{"compound": "Li2Lu2Cu2P3", "space_group": "No. 164", "system": "(01-13) surface plane", "method": "r2SCAN", "workfunction [eV]": 3.31}
{"compound": "K2CuF4 (potassium tetrafluorocuprate(II))", "space_group": "No. 64", "method": "r2SCAN", "remark": "the magnetic order is undecided", "maximum on-site magnetic moment [μB]": 0.76, "μ_0M_s [T]": 0.11, "min(E_non-FM) − E_FM [meV per magnetic atom]": 0.0}
{"compound": "Pd2ZnH2", "space_group": "No. 139", "system": "(105) surface plane", "method": "PBE", "surface energy σ [J m⁻²]": 0.81}
{"compound": "ZrAlSb", "space_group": "No. 129", "system": "(001) surface plane", "method": "PET-MAD", "H2 dissociation TS energy from a machine-learning potential on structures it optimized [eV]": 1.48, "machine learning force field (MLFF) energy of nondissociative H2 adsorption at MLFF-relaxed geometries [eV]": -0.17, "MLIP energy of adjacent coadsorbed H2 fragments (MLIP-relaxed structures) [eV]": 0.60}
{"compound": "C15 LaRu2", "space_group": "Fd-3m", "method": "r2SCAN", "formation energy per atom [eV per atom]": -0.10}
{"compound": "RbN3 (rubidium azide)", "space_group": "No. 166", "method": "r2SCAN", "formation energy per atom [eV per atom]": -0.15, "measured": "RbN3 (I4/mcm): formation enthalpy -0.000751 eV/atom"}
{"compound": "Ru5Ir3B4", "space_group": "No. 187", "system": "(0001) surface plane", "method": "learned potential, on a structure that it relaxed and DFT didn't", "E_ads(N) (MLIP relaxation and energy) [eV]": -0.12, "E_ads(O) (MLIP relaxation and energy) [eV]": 0.67, "ΔE_ads(N*) − ΔE_ads(O*) (MLFF energies, MLFF-optimised structures) [eV]": -0.79}
{"compound": "NaInO2 (sodium indate)", "space_group": "No. 141", "method": "r2SCAN", "STH binding energy [eV]": 0.41, "hole polaron level above the VBM [eV]": 1.35}
{"compound": "germanium grown at 900 °C under a hydrogen partial pressure of 10^−6 bar with boron and tin concentrations of 10^19.92 and 10^20 cm⁻³ respectively", "method": "VASP (PBEsol)", "remark": "in holes, at the solubility limit", "log10 doping limit (cm⁻³)": 19.73}
{"compound": "0.8 µm In2AsP film with a doping density of 1 × 10^15 cm^-3", "method": "VASP (mBJ)", "V_BR [V]": 31.6, "tunneling current density at breakdown (log10) [A/cm²]": -5.72, "electron threshold energy for impact ionization [eV]": 3.02, "drift velocity of electrons at the breakdown electric field [10⁷ cm/s]": 0.459}
{"compound": "KNaSiO3", "space_group": "No. 4", "system": "site: K", "method": "r2SCAN+U ΔSCF estimate", "estimated depth of the Eu²⁺ 5d level below the conduction band minimum [eV]": 0.11}
{"compound": "Rb2Cu9S6", "space_group": "No. 164", "method": "r2SCAN", "magnetic moment per atom [μB per atom]": 0.00}
{"compound": "SrZnCl4", "space_group": "No. 88", "system": "ion: Mn2+", "method": "r2SCAN+U, scaled to measurement", "r²SCAN+U emission energy E_em of Mn²⁺ [eV]": 2.35}
{"compound": "Ir2RuSi", "space_group": "No. 140", "method": "r2SCAN", "theoretical density [g cm⁻³]": 15.68, "formation energy ΔE_cp relative to the most competing phases [meV atom⁻¹]": 144, "cohesive energy of the solid [eV per atom]": 6.61, "D(E_F) [per eV per atom]": 0.87}
{"compound": "Si:B ([B] = 10^20 cm⁻³) grown at 1200 °C", "method": "VASP (PBEsol with hybrid band edges)", "log₁₀ of the hole density in cm⁻³": 20.00, "base-10 logarithm of the compensating charge per cubic centimeter": 13.84, "μ − μ_sat [eV]": 0.0277}
{"compound": "H|Si2|H with 15×10¹² holes per cm²", "method": "Our DFT code (LDA, charged gate)", "Stark-induced change in the band gap [meV]": -5, "V_gate [V]": -1.63, "SiO₂-equivalent thickness of the total gate capacitance [nm]": 1.69}
{"compound": "melilite-type Ca2ZnSi2O7", "system": "(101) surface plane", "method": "r2SCAN", "E_vac − E_VBM [eV]": 6.06}
{"compound": "ThNi", "space_group": "Pnma", "method": "PBE", "magnetic moment per atom [μB per atom]": 0.00}
{"compound": "Rb3Sb2Cl9", "space_group": "No. 164", "method": "HSE06", "theoretical smallest valence-to-conduction band separation at the same k-point [eV]": 2.91}
{"compound": "Ni2ZnGe", "space_group": "Fm-3m", "system": "(110) surface", "method": "PET-MAD", "H2 dissociation TS energy from a machine-learning potential on structures it optimized [eV]": -0.01, "machine learning force field (MLFF) energy of nondissociative H2 adsorption at MLFF-relaxed geometries [eV]": -0.11, "MLIP energy of adjacent coadsorbed H2 fragments (MLIP-relaxed structures) [eV]": -0.46}
{"compound": "Pd4S", "space_group": "Cmcm", "method": "r2SCAN", "theoretical band-gap energy [eV]": 0.00}
{"compound": "K2Te2S", "space_group": "No. 9", "method": "r2SCAN+rVV10", "theoretical density [g cm⁻³]": 3.68, "cohesive energy of the solid [eV per atom]": 2.86}
{"compound": "LaN", "space_group": "P3121", "method": "r2SCAN", "mean atomic volume [Å³ per atom]": 18.7, "measured": "LaN (Fm-3m): volume 18.50 Å³/atom (diffraction)"}
{"compound": "CaThZr2Sb2", "space_group": "No. 51", "system": "(001) surface plane", "method": "RPBE", "remark": "on (001), next to Ca, Sb, Th and Zr", "RPBE dissociative adsorption energy of N2 (adjacent fragments) [eV]": -0.40}